DFT results

As measured, ZrSiO4 (I41/amd) has a volume of 10.91 Å³/atom (diffraction). At the SevenNet-l3i5 (machine-learned potential) level, ZrSiO4 (F-43m) shows a V/N of 24 Å3/atom. At the EAM (force field) level, monoclinic Al$_{3}$Cu$_{3}$Ag$_{2}$ (#12) shows a V/N of 15 Å3/atom. At the PBEsol level, tetragonal TiPbO$_{2}$Te (#107) (under 5 GPa pressure) shows a V/N of 16 Å3/atom. At the PET-OMat-S (machine-learned potential) level, Cd2HgS2Se (P3m1) shows a V/N of 28 Å3/atom. At the MACE-MPA-0 (machine-learned potential) level, Ta5NbN6 (R3) (at 9 GPa) (remark: doubtful: it relaxed to a cell whose proportions differ from the given one's by over 8%) shows a V/N of 12 Å3/atom. According to optB88-vdW, trigonal MoW$_{3}$S$_{6}$Se$_{2}$ (#156) (uniaxial strain ε = +1.5% along [11$\bar{2}$0]) has a V/N of 19 Å3/atom. According to MACE-MPA-0 (machine-learned potential), Pb2ZrTiO6 (Pmm2) (remark: doubtful: it relaxed to a cell whose proportions differ from the given one's by over 8%) has a V/N of 15 Å3/atom. At the LDA level, tetragonal Hg4SSeTe2 (No. 111) shows a V/N of 29 Å3/atom.